First-principles data

| Formula | Space group | Case | Theory | Remark | Result | measured |
|---|---|---|---|---|---|---|
| YOH | R-3m | - | r²SCAN+D3(BJ) | - | enthalpy of formation -2.54 eV atom⁻¹ | - |
| AuCs₂I | Fm3̄m | - | DFT (PBEsol) | without LO-TO splitting | highest phonon wavenumber at q = 0 (without LO–TO splitting) 70 1/cm | - |
| Ni₂Si | Fm3̄m | - | DFT (r2SCAN) | - | density ρ 6.627 g cm⁻³; avg. NN distance r_NN 2.279 Å; a 5.263 Å; mean distance d_avg of the 4 nearest atoms from the Ni site 2.279 Å | Ni2Si (orthorhombic, Pnma): density 7.23 g/cm³ |
| CoC₂N₂S₂ | C2/m | - | r²SCAN+rVV10 | - | volume 16.1 A^3/atom | volume 16.72 Å³/atom (300 K, diffraction) |
| Cu₃CdY₂ | P4mm | - | PET-OMat-S (machine-learned potential) | without LO-TO splitting | highest phonon wavenumber at q = 0 (without LO–TO splitting) 190 1/cm | - |
| TaVPd10 | C2/m | - | hybrid DFT (HSE06) | - | enthalpy of formation -0.47 eV atom⁻¹ | - |
| Cs2CaS2O8 | R-3m | - | DFT (PBEsol) | doubtful | harmonic mean of the directional hole effective masses 9.115 m_e | - |
| Ta₂TiSi₆ | C222 | - | hybrid DFT (HSE06) | - | calculated bandgap 0.00 eV | - |
| Ba2AlNbO6 | Fm-3m | - | DFT (LDA) | - | volume 12.3 A^3/atom | - |
| SnZnCuAgTe₄ | I4̄ | - | hybrid DFT (HSE06) | - | calculated lowest direct bandgap 0.420 eV | - |
| Pb₄CGe₃ | P4̄m2 | -3% biaxial strain in the (001) plane | DFT (r2SCAN) | - | a 4.163 Å; lattice parameter c 12.74 Å; density ρ 7.958 g cm⁻³; avg. NN distance r_NN 2.583 Å; minimum first-shell coordination distance d_min of C 2.416 Å; longest C–X distance (X = first-shell neighbor) 2.416 Å | - |
| Ga₅BAs₆ | Pmm2 | - | HISS+SOC | - | calculated lowest direct bandgap 1.609 eV | - |